Simulation summary

Compound & Space group & Case & Theory & Remark & Result & measured \\
\hline
Hf₂S₃O & P2₁ & +2.4% biaxial strain parallel to (001), zero out-of-plane strain & PBE & doubtful & strain energy 13.87 meV atom⁻¹ & - \\
KNaO8I2 & R-3m & - & PBEsol & - & electron effective mass m* 0.59 m0 & - \\
ordered W₀.₅Mo₀.₅ & I4₁/amd & - & PBEsol & - & density of states N(E) averaged over approximately EF ± 0.4 eV 0.577 states/eV per atom; E − E(Cmmm ordering) -0.019 meV atom⁻¹ & - \\
Si₅CGe₄ & R3m & uniaxial strain ε = +2% along [11̄00] & GFN1-xTB (tight binding) & - & density of states N(E) averaged over approximately EF ± 0.2 eV 0.048 states/eV per atom & - \\
willemite-II Si₃N₄ & - & - & PBE & - & lattice parameter a 6.488 Å; mass density 3.412 g cm⁻³; average nearest-neighbor distance 1.756 Å; minimum first-shell coordination distance d_min of Si 1.756 Å; longest Si bond length in the first coordination shell 1.756 Å & Si3N4 (P63/m): density 3.2 g/cm³ (ceramic, hot-pressed, >95% Si3N4) \\
CdVAsO₆ & P1̄ & - & LDA & - & electron effective mass m* 2.86 m0 & - \\
ordered VTa₀.₅Nb₀.₅S₄ & C2/m & - & r2SCAN & doubtful: it includes the strain energy of another functional's geometry & formation energy from the elements -0.93 eV per atom & - \\
LuVIn & Fmm2 & - & PBE & - & density of states N(E) averaged over approximately EF ± 0.4 eV 0.672 states/eV per atom; largest single-site spin moment (m_max) 2.135 Bohr magnetons & - \\
ordered Zr₀.₇₅Ti₀.₂₅O₂ & C222 & -0.75% (100) biaxial strain & MACE-MPA-0 (machine-learned potential) & - & strain energy 0.918 meV atom⁻¹; ⟨σ∥⟩ (tension positive) -1.387 GPa & - \\
W₃Re & Pm3̄n & -4.5% biaxial strain parallel to (001), zero out-of-plane strain & PBEsol & - & density of states N(E) averaged over approximately EF ± 0.2 eV 0.704 states/eV per atom; strain energy 186.1 meV atom⁻¹; ⟨σ∥⟩ (tension positive) -47.77 GPa & - \\
cubic K₃Bi & - & uniaxial strain ε = +1% along [110] & rev-vdW-DF2 & - & calculated bandgap energy 0.19 eV & - \\
BCT-ZnO & - & - & PBEsol & - & lowest Γ-point phonon frequency excluding acoustic modes (imaginary reported as negative) 37.80 cm-1 & - \\
Sc2Sn2S5 & - & sheet, on the lattice of Sc2Ge2S5 & WC & - & electron work function 5.84 eV & - \\
Ge₂SnC₃ & P3m1 & - & rev-vdW-DF2 & - & density of states N(E) averaged over approximately EF ± 0.2 eV 0.192 states/eV per atom & - \\
W2MoO9 & P-3m1 & +1.6% uniaxial strain along [0001] & r2SCAN & - & strain energy 2.077 meV atom⁻¹; uniaxial stress σ (positive in tension) 3.214 GPa & - \\
KGdCr2O6 & P4/mmm & -1.5% biaxial strain in the (001) plane & PET-OMat-S (machine-learned potential) & - & strain energy 3.846 meV atom⁻¹; ⟨σ∥⟩ (tension positive) -3.540 GPa & - \\
InN & - & - & HSE06 & - & calculated direct gap Eg,dir 0.679 eV & band gap 0.7 eV (photoluminescence) \\
Si₂CGe & Cm & uniaxial strain ε = +1% along [100] & PBE & - & longest Si bond length in the first coordination shell 2.466 Å; average lateral strain -0.231 % & - \\
SrZrO₃ & Cmcm & -1.5% (001) biaxial strain & PBEsol & - & lattice parameter a 8.018 Å; b lattice parameter 8.115 Å; lattice parameter c 8.308 Å; mass density 5.575 g cm⁻³; average nearest-neighbor distance 2.171 Å; minimum first-shell coordination distance d_min of Sr 2.464 Å & unstrained SrZrO3 (Pnma): density 5.48 g/cm³ \\
TiO2 & Fm-3m & on the lattice of ZrO2 & PBE & - & electron effective mass m* 0.99 m0 & unstrained TiO2 (anatase, I41/amd): electron mass 1 m_e (approximate) \\
Re2S3Se & P3m1 & - & PBE & - & density of states N(E) averaged over approximately EF ± 0.2 eV 0.770 states/eV per atom & - \\
Pb3SeO6 & Cmcm & on the lattice of Pb3SO6 & rVV10 & doubtful & hole effective mass mh* harmonically averaged over directions 1.724 m0 & - \\
ordered GaP₀.₂₅As₀.₇₅ & Amm2 & - & PBEsol & - & electron effective mass m* 0.05 m0 & GaP0.25As0.75 (alloy, F-43m): electron mass 0.15 m_e (5.7e+18 carriers per cm³, 300 K, n-type, reflectivity and Faraday rotation) \\
Mg₂GeZnO₄ & P4/mmm & - & LDA & - & average volume per atom 10.3 Å³ per atom & - \\